Calculated properties

Crystal; Space group; Theory; Remark; Average volume per atom [A^3/atom]; lab value
CaF2; Fm-3m; SCAN; -; 13.2; volume = 13.59 Å³/atom (diffraction)
ilmenite CoTiO₃; -; rev-vdW-DF2; -; 10.1; volume = 10.31 Å³/atom (diffraction)
EuCdGeSe₄; Ama2; B3LYP; -; 30.0; -
Pb₃Bi(PO₄)₃; Cc; PBE0; -; 15.1; -
LiNb₃O₈; P2₁/c; GGA-PBE; -; 11.8; volume = 11.39 Å³/atom (diffraction)
Co₂B; I4/mcm; optB88-vdW; -; 8.7; volume = 8.85 Å³/atom (diffraction)
NaLuS₂; R3̄m; revPBE; -; 22.8; volume = 21.49 Å³/atom (293 K, diffraction)
ZrCl₃; P6₃/mcm; r²SCAN0; -; 28.7; ZrCl3 (C2/m): volume = 40.84 Å³/atom (diffraction)
K₃Ta₂AsS₁₁; Cc; B3LYP; it relaxed far from the starting structure; 28.4; volume = 24.22 Å³/atom (100 K, diffraction)
D03-ordered Fe₃Al; -; RPBE; -; 12.2; -
Hf2SnC MAX phase; P63/mmc; GGA-PBE; -; 17.5; -
orthorhombic LaInO₃; -; r²SCAN+D4; -; 14.0; volume = 13.97 Å³/atom (295 K, diffraction)
GdPt; Pnma; optB86b-vdW; -; 22.4; volume = 22.25 Å³/atom (diffraction)
Cr₂GeC MAX phase; -; HSE06+D3; -; 11.9; -
Ba2Cu3O4Cl2; I4/mmm; r²SCAN+rVV10; -; 18.9; volume = 19.10 Å³/atom (diffraction)
RhAs₃; Im3̄; RPBE; -; 20.0; volume = 18.86 Å³/atom (diffraction)